DFT results

Task: estimate the r2SCAN result for Ti4Ir2Si3Ge (Immm).
Answer: theoretical density 8.214 g/cc, ⟨dNN⟩ 2.462 angstrom, lattice parameter along the a axis 7.837 angstrom, b 8.663 angstrom and unit cell dimension c 8.728 angstrom

Task: estimate the LDA result for triclinic C10H14FeN4O12 (P-1, no. 2) (8 GPa).
Answer: net magnetic moment μ 0.10 μB/atom

Q: What does r2SCAN+D3(BJ) give for trigonal Sn2Ta2SSe7 (P3m1, no. 156) (-1.6% isotropic strain within the (0001) plane)?
A: The lattice parameter along the a axis is 3.590 angstrom, the unit cell dimension c is 25.05 angstrom, the theoretical density is 7.035 g/cc, the ⟨dNN⟩ is 2.613 angstrom, the d_min(Se–first shell) is 2.611 angstrom and the distance from Se to its farthest first-shell neighbor is 2.651 angstrom.

Task: estimate the MACE-MPA-0+D3(BJ) (machine-learned potential) result for SrMnSeO6 (P312).
Answer: K0 103 GPa

Task: estimate the r2SCAN-L result for tetragonal ZrTa2Si2 (P4/mbm, no. 127).
Answer: formation enthalpy -0.60 eV/atom

Task: estimate the PET-OMAD-S (machine-learned potential) result for Pd3Au2Ga2 (C2/m) (-2% uniaxial strain along [001]) (remark: doubtful: it relaxed to a cell whose proportions differ from the given one's by over 8%).
Answer: average volume per atom 15.5 Å^3/atom

Q: What does LDA give for tetragonal ZnAl2SnN4 (I-42m, no. 121)?
A: The hole effective mass (harmonic mean over directions) is 0.465 m_e.

Task: estimate the optB88-vdW result for FeC4O4 (Ibam) (-2% uniaxial strain along [100]).
Answer: calculated smallest direct gap 2.153 eV

Task: estimate the MS2 result for monoclinic Ta2MoGe2Si4 (C2, no. 5) (12 GPa).
Answer: density of states within about 0.2 eV of the Fermi energy 0.305 states/eV per atom

Task: estimate the PBEsol result for In3Sc2N5 (C2/m) (+3% uniaxial strain along [001], other dimensions held).
Answer: electron band mass 0.17 m_e

Task: estimate the r2SCAN+SOC result for tetragonal PtAl4Ge (P4/mmm, no. 123).
Answer: formation enthalpy -0.51 eV/atom

Task: estimate the PBEsol result for tetragonal MnFeAu4Ga2 (P4/mmm, no. 123).
Answer: formation enthalpy -0.02 eV/atom

Q: What does PET-MAD-S 1.6 (machine-learned potential) give for trigonal SbGa3P4 (P3m1, no. 156) (remark: without LO-TO splitting)?
A: The ω_max(Γ) is 372 cm⁻¹.

Q: What does LDA give for trigonal In4Ga2Se5S (P3m1, no. 156) (4 GPa)?
A: The electron band mass is 0.07 m_e.

Q: What does HSE06 give for monoclinic Mg2SnCdTe4 (C2/m, no. 12)?
A: The calculated E_gap is 0.00 eV.

Task: estimate the WC result for BaAg2SiS3Se (Cmm2) (remark: doubtful: it includes the strain energy of another functional's geometry).
Answer: configurational energy (Cm ordering taken as zero) 1.640 meV/atom

Q: What does r2SCAN give for monoclinic Ir2As3N (P2_1, no. 4) (in the Ir2P3N lattice)?
A: The calculated smallest direct gap is 0.741 eV.

Q: What does MACE-MPA-0 (machine-learned potential) give for trigonal CdGeTeO6 (P-31m, no. 162)?
A: The average volume per atom is 13.6 Å^3/atom.

Task: estimate the PBEsol result for cubic ZrB12 (zirconium dodecaboride) (Fm-3m, no. 225) (+1% isotropic strain within the (001) plane).
Answer: density of states within about 0.4 eV of the Fermi energy 0.102 states/eV per atom, E_strain 2.493 meV/atom and average in-plane normal stress (+ tensile, − compressive) 5.134 GPa

Q: What does PBEsol give for monoclinic Cs2PbHfSe4 (P2/m, no. 10)?
A: The theoretical density is 6.449 g/cc, the ⟨dNN⟩ is 2.937 angstrom, the lattice parameter along the a axis is 7.476 angstrom, the b is 4.106 angstrom, the unit cell dimension c is 8.421 angstrom and the angle between the a and c axes of the conventional cell is 105.5 degrees.

Q: What does PET-OMat-S (machine-learned potential) give for Ni5Sn (Cmmm) (+1% biaxial strain in the (001) plane)?
A: The average volume per atom is 12.3 Å^3/atom.

Task: estimate the PBEsol result for rhombohedral LaAlP2O6 (R-3m, no. 166).
Answer: theoretical density 4.707 g/cc, ⟨dNN⟩ 1.759 angstrom, lattice parameter along the a axis 5.075 angstrom, unit cell dimension c 15.36 angstrom and mean distance d_avg of the 3 nearest atoms from the P site 1.600 angstrom

Q: What does rMS-RPBEl give for V2Co (I4/mcm)?
A: The density of states within about 0.2 eV of the Fermi energy is 1.123 states/eV per atom.

Q: What does GAM give for hexagonal HfNi7 (P-6m2, no. 187)?
A: The formation enthalpy is -0.12 eV/atom.

Task: estimate the r2SCAN result for triclinic Pd2CoNiSb8 (P-1, no. 2).
Answer: average volume per atom 21.7 Å^3/atom

Q: What does SCAN give for orthorhombic BeHg3TeS3 (Amm2, no. 38)?
A: The average volume per atom is 24.6 Å^3/atom.

Task: estimate the HSE06 result for hexagonal Co4PdNi (P-6m2, no. 187).
Answer: net magnetic moment μ 1.61 μB/atom

Task: estimate the LDA result for Ga4TeSe3 (Cm) (remark: doubtful: it includes the strain energy of another functional's geometry).
Answer: formation enthalpy -0.47 eV/atom

Q: What does HSE06 give for monoclinic Al5Ga3P4As4 (Cm, no. 8)?
A: The formation enthalpy is -0.36 eV/atom.

Task: estimate the PET-OMat-S (machine-learned potential) result for monoclinic Cu2AlGaTe4 (Pc, no. 7).
Answer: formation enthalpy -0.31 eV/atom

Q: What does HSE06 give for 1T-palladium diselenide (P-3m1, no. 164) (uniaxial [0001] strain of -2.4%)?
A: The average volume per atom is 19.9 Å^3/atom.
In the lab, unstrained PdSe2 (Pbca) shows a volume of 21.20 Å³/atom (diffraction).

Q: What does LDA give for trigonal Sr5PbS6 (P-31m, no. 162)?
A: The hole effective mass (harmonic mean over directions) is 0.557 m_e.